{"formula": "monoclinic Na2 Pu1 S4 Sb1", "sg": "P2/m", "xc": "r²SCAN", "d_NN(Sb–S) [Å]": 2.77, "d_NN(Pu–S) [Å]": 2.80, "d_NN(Na–S) [Å]": 2.92}
{"formula": "orthorhombic Mo1 Si6 Ti2", "sg": "C222", "xc": "r²SCAN", "number of 3d electrons per titanium atom in filled states": 3.2, "Ti 3d-band center vs. E_F (occupied states) [eV]": -2.07, "number of 4d electrons per molybdenum atom in filled states": 5.6, "Mo 4d-band center vs. E_F (occupied states) [eV]": -2.99, "number of 3p electrons per silicon atom in filled states": 2.7, "Si 3p-band center vs. E_F (occupied states) [eV]": -4.34}
{"formula": "cubic silver sulphate", "sg": "Fd-3m", "xc": "HSE06", "theoretical band-gap energy [eV]": 2.83, "observed": "Ag2SO4 (Fddd): optical gap 3.86 eV (at room temperature, by diffuse reflectance, on a polycrystalline sample)"}
{"formula": "monoclinic O6 Pd1 Sr2 Ti1", "sg": "P2_1/c", "xc": "r2SCAN + SOC", "SOC-induced valence-band spin splitting [meV]": 0.00, "linear spin-splitting coefficient for holes [eV Å]": 0.00, "conduction-band spin splitting [meV]": 0.00, "spin-splitting strength α in the conduction band [eV Å]": 0.00}
{"formula": "cubic Cu3 Fe4 Mg1 O12", "sg": "Im-3", "xc": "r2SCAN+U", "bulk modulus K [GPa]": 202}
{"formula": "monoclinic La1 P1 S4", "sg": "P2_1/m", "xc": "r2SCAN+rVV10", "V_zz at the La nucleus [×10²¹ V/m²]": -9.52, "asymmetry parameter of the electric field gradient at La": 0.56, "La quadrupolar coupling constant C_Q (absolute value) [MHz]": 47.4, "highest pure quadrupole resonance frequency of lanthanum [MHz]": 9.83, "V_zz at the P nucleus [×10²¹ V/m²]": -0.91, "asymmetry parameter of the electric field gradient at P": 0.47}
{"formula": "tetragonal B2 Ga1 Mg2 Rh5", "sg": "P4/mbm", "xc": "r²SCAN", "enthalpy of formation [eV/atom]": -0.71}
{"formula": "Zr2Rh5As", "sg": "Pbam", "xc": "r²SCAN", "d_NN(Rh–As) [Å]": 2.55, "d_NN(Zr–Rh) [Å]": 2.71}
{"formula": "C14H14N2O4Zn", "sg": "P-1", "xc": "r2SCAN+rVV10 shifted to the HSE06 gap", "threshold energy for direct absorption of 1 per micrometer [eV]": 3.92, "theoretical blueshift of the absorption onset from the bandgap [eV]": 0.16, "threshold energy for direct absorption of 10 per micrometer [eV]": 4.75, "absorption coefficient at 589 nm from direct transitions [per μm]": 0.00, "ideal solar conversion efficiency of a 0.5 micron thick PV cell without phonon-assisted absorption [%]": 0.1}
{"formula": "BaGd2CuO5", "sg": "Pnma", "xc": "r2SCAN+U", "d_NN(Cu–O) [Å]": 1.98, "d_NN(Gd–O) [Å]": 2.32, "d_NN(Ba–O) [Å]": 2.61}
{"formula": "monoclinic C5H13NO7", "sg": "P2_1", "xc": "r2SCAN+rVV10", "E above hull [meV per atom]": 124, "crystal binding energy relative to isolated atoms [eV/atom]": 4.34, "crystallographic density D_x [g cm⁻³]": 1.59}
{"formula": "orthorhombic Ba1 Cu2 S2", "sg": "Fddd", "xc": "r²SCAN", "splitting of the top two valence bands [eV]": 0.03}
{"formula": "orthorhombic Bi1 O5 Sr2 Zn1", "sg": "Cmc2_1", "xc": "r²SCAN", "Zn quadrupolar coupling constant C_Q (absolute value) [MHz]": 26.5, "highest pure quadrupole resonance frequency of zinc [MHz]": 7.87}
{"formula": "tetragonal Fe1 Mn1 P2 Pa1", "sg": "I-4m2", "xc": "r²SCAN", "V_zz at the Mn nucleus [×10²¹ V/m²]": -2.22, "asymmetry parameter of the electric field gradient at Mn": 0.00, "Mn quadrupolar coupling constant C_Q (absolute value) [MHz]": 17.8, "highest pure quadrupole resonance frequency of manganese [MHz]": 5.33, "V_zz at the Fe nucleus [×10²¹ V/m²]": -2.25, "asymmetry parameter of the electric field gradient at Fe": 0.00}
{"formula": "tetragonal Ba1 N2 Sn1", "sg": "I-42d", "xc": "r²SCAN", "basal-plane hole effective mass [m_e]": 2.3, "m*_h,∥c [m_e]": 0.98}
{"formula": "Sc2MgZr3", "sg": "Cmcm", "xc": "r²SCAN", "bulk modulus K [GPa]": 68}
{"formula": "monoclinic F5 K1 N1", "sg": "C2/m", "xc": "r2SCAN+rVV10", "mean atomic volume [Å³ per atom]": 15.2}
{"formula": "monoclinic Al2 Ba2 Mg1", "sg": "C2/m", "xc": "r²SCAN", "real dielectric function ε_1(633 nm)": 0.76, "imaginary relative permittivity (2nk) at 633 nm": 17}
{"formula": "triclinic Cr1 O4 Zr1", "sg": "P1", "xc": "r2SCAN+U", "theoretical band-gap energy [eV]": 0.79}
{"formula": "monoclinic Nb2 Pd6 Rh1", "sg": "C2/m", "xc": "r²SCAN", "mean atomic volume [Å³ per atom]": 15.2}
{"formula": "orthorhombic barium ditelluride", "sg": "Pnma", "xc": "r2SCAN+rVV10", "m*_h,b [m_e]": 0.21, "m*_h,∥c [m_e]": 0.88, "m_h* (∥ a) [m_e]": 1.1}
{"formula": "SrCaPt2Zn", "sg": "Imm2", "xc": "r²SCAN", "average Bader charge of Sr [e]": 1.32, "average Bader charge of Ca [e]": 1.38, "average Bader charge of Pt [e]": -1.39, "average Bader charge of Zn [e]": 0.07}
{"formula": "RbNpF6", "sg": "R-3", "xc": "r²SCAN", "enthalpy of formation [eV/atom]": -3.54}
{"formula": "tetragonal Bi1 Te4 Y5", "sg": "I4/mmm", "xc": "r2SCAN+rVV10", "N(E_F) including spin-orbit coupling [per eV per atom]": 0.54}
{"formula": "orthorhombic Cu1 Mg5 Pt6", "sg": "Immm", "xc": "r²SCAN", "imaginary part of the interband dielectric function at 0.5 eV": 48, "imaginary part of the interband dielectric function at 0.75 eV": 23, "imaginary part of the interband dielectric function at 1 eV": 16, "imaginary part of the interband dielectric function at 1.25 eV": 15, "imaginary part of the interband dielectric function at 1.5 eV": 19, "imaginary part of the interband dielectric function at 2 eV": 17}
{"formula": "monoclinic As3 V4", "sg": "C2/m", "xc": "r²SCAN", "bulk modulus K [GPa]": 107}
{"formula": "monoclinic F2 Sn1 V1", "sg": "C2/m", "xc": "r2SCAN+U+rVV10", "theoretical band gap including spin-orbit coupling [eV]": 0.00}
{"formula": "orthorhombic Ni1 Sb7 Zr3", "sg": "Pnma", "xc": "r²SCAN", "imaginary part of the interband dielectric function at 0.5 eV": 37, "imaginary part of the interband dielectric function at 0.75 eV": 34, "imaginary part of the interband dielectric function at 1 eV": 33, "imaginary part of the interband dielectric function at 1.25 eV": 33, "imaginary part of the interband dielectric function at 1.5 eV": 28, "imaginary part of the interband dielectric function at 2 eV": 26}
{"formula": "tetragonal Ga4 La2 Pt3 Sc1", "sg": "P-4m2", "xc": "r²SCAN", "hyperbolic spectral bandwidth Δ(ħω) [eV]": 0.00, "average interband dielectric loss factor ε″ over the 800–2500 nm band": 36}
{"formula": "triclinic C7H7KO6S", "sg": "P-1", "xc": "r2SCAN+rVV10", "mean atomic volume [Å³ per atom]": 10.4, "observed": "volume 11.05 Å³/atom (293 K, diffraction)"}
{"formula": "orthorhombic Ir5 Ni1", "sg": "Cmmm", "xc": "r2SCAN + SOC", "MAE/V [MJ/m³]": 0.054, "magnetocrystalline anisotropy energy [meV per magnetic atom]": 0.028, "spin-only magnetisation [T]": 0.19}
{"formula": "monoclinic europium oxyhydroxide", "xc": "HSE06", "theoretical min. direct gap [eV]": 3.11}